First-principles data

crystal; space group; case; observed; theory; remark; result
tetragonal ordered Ba0.5Sr0.5TiO3; P4/mmm; -; -; GGA-PBE; -; electron effective mass 0.55 m_0
trigonal PbSiP2; P3m1; -; -; DFT-LDA; -; lowest q = 0 optical phonon frequency ν_opt (minus sign if imaginary) 59.50 1/cm
IrSi; P213; -; IrSi (Pnma): volume = 13.99 Å³/atom (diffraction); GGA-PBEsol; -; V/N 13 A^3/atom
orthorhombic CdBe3SeTe3; Pmm2; -; -; GGA-PBEsol; without LO-TO splitting; maximum zone-center phonon frequency (no LO-TO splitting) 515 1/cm
PbSnBr4; -; ultrathin sheet; -; HSE06@PBE; -; calculated direct band gap 3.443 eV
orthorhombic CoCu3; Cmmm; -; -; GGA-PBEsol; -; bulk modulus 180 GPa
hexagonal ScBN2; P-6m2; -; -; DFT-LDA; without LO-TO splitting; maximum zone-center phonon frequency (no LO-TO splitting) 946 1/cm
trigonal TiSiC2; P3m1; under 9 GPa; -; GGA-PBE; -; relative volume change -4.439 %
orthorhombic W4Mo3; Fmm2; -; -; PET-MAD-S 1.6 (machine-learned potential); -; "G_VRH 113.8 GPa; Young's modulus (Voigt–Reuss–Hill average) 289.2 GPa; VRH Poisson's ratio 0.270; polycrystalline longitudinal sound velocity 4.865 km/s; isotropic aggregate V_S 2.730 km/s; Debye temperature from elastic wave velocities 359.8 K"
monoclinic YSc2InN4; P2/m; under uniaxial strain of +0.5% in the [001] direction; -; GGA-PBEsol; -; "hole effective mass (harmonic mean over directions) 0.397 m_0; strain-induced change in total energy 0.312 meV atom⁻¹; σ_uniaxial (tensile > 0) 1.599 GPa"
cubic Nb6AlSb; Pm-3; under uniaxial strain of +1% in the [111] direction; -; SCAN; -; calculated E_g 0.0 eV
monoclinic Sc5GaN6; C2/m; -; -; r2SCAN meta-GGA; -; hole effective mass (harmonic mean over directions) 0.373 m_0
hexagonal LaCeBr6; P-6; under uniaxial strain of +1.5% in the [0001] direction; -; PBE+D3; -; maximum spin magnetic moment on a single atom 0.958 Bohr magnetons
trigonal BAl5N5P; P3m1; -; -; HSE03; -; calculated E_g 2.2 eV
trigonal Ga2AlP2N; P3m1; -; -; GGA-PBEsol; -; "ρ 3.932 g/cm³; mean nearest-neighbour distance 2.134 Å; length of lattice vector a 3.642 Å; lattice parameter c 8.912 Å; N-site bond length averaged over the 4 nearest neighbours 2.099 Å"
TlAgNiF4; I4mm; -; -; GGA-PBE; -; "hole effective mass (harmonic mean over directions) 1.343 m_0; maximum spin magnetic moment on a single atom 1.706 Bohr magnetons"
alpha-manganese telluride; P63/mmc; -1% biaxial strain parallel to (0001); -; GGA-PBE; -; perpendicular strain ε_⊥ along the (0001) normal 0.848 %
InGaAlP3; P3m1; -; -; WC; -; calculated E_g 1.1 eV
rhombohedral InAlO3; R3m; -2% biaxial strain parallel to (11-20); -; GGA-PBEsol; doubtful; hole effective mass (harmonic mean over directions) 1.580 m_0
SiSbBr; P3m1; on the lattice of SiSbI; -; DFT-LDA; doubtful; density of electronic states g(E) within roughly 0.2 eV on either side of the Fermi level 0.297 states/eV per atom
orthorhombic GeSi2O6; C222; under 3 GPa; -; GGA-PBEsol; -; "longest Si bond length in the first coordination shell 1.623 Å; relative volume change -2.553 %"
alpha-NiS; P63/mmc; -1.2% biaxial strain in the (11-20) plane; -; GGA-PBEsol; -; lowest q = 0 optical phonon frequency ν_opt (minus sign if imaginary) 76.57 1/cm
Ta3TiSi8; C222; +2.4% uniaxial strain along [010]; -; r2SCAN meta-GGA; -; V/N 14 A^3/atom
Sr2NiWO6; I4/m; -; ordered moment = 1.9 μB (tetragonal B-site ordered double perovskite, for Ni, 1.5 K, neutron powder diffraction); mBJ; -; maximum spin magnetic moment on a single atom 1.800 Bohr magnetons
monoclinic ordered RuPtGe0.5Si1.5; Pm; -; -; GGA-PBEsol; -; calculated E_g 0.0 eV
β-gallium selenide; P63/mmc; -; -; PET-MAD-S 1.6 (machine-learned potential); doubtful: it includes the strain energy of another functional's geometry; total energy with respect to the P63mc structure -0.80 meV atom⁻¹
hexagonal Cs3Fe2ZnF9; P63/mmc; -; -; r2SCAN meta-GGA; -; maximum spin magnetic moment on a single atom 3.690 Bohr magnetons
TiSSe; -; ultrathin sheet, using the SnSSe cell parameters; -; MS2; doubtful; electron affinity 5.4 eV
tetragonal Ti4Ni3P8; P-4m2; -; -; AM05; -; density of electronic states g(E) within roughly 0.4 eV on either side of the Fermi level 0.461 states/eV per atom
rhombohedral In2NAs; R3m; +0.8% biaxial strain parallel to (0001); -; MACE-MPA-0 (machine-learned potential); -; "strain-induced change in total energy 1.036 meV atom⁻¹; ⟨σ_∥⟩ (tension positive) 0.926 GPa"
tetragonal ZnSnO2; P4mm; -; -; SevenNet-0+D3(BJ) (machine-learned potential); doubtful: it relaxed to a cell whose proportions differ from the given one's by over 8%; "C11 82.09 GPa; C12 61.21 GPa; C13 8.38 GPa; C33 34.28 GPa; C44 -3.62 GPa"
rhombohedral Pt6TeSe5; R32; -; -; GGA-PBE; -; V/N 20 A^3/atom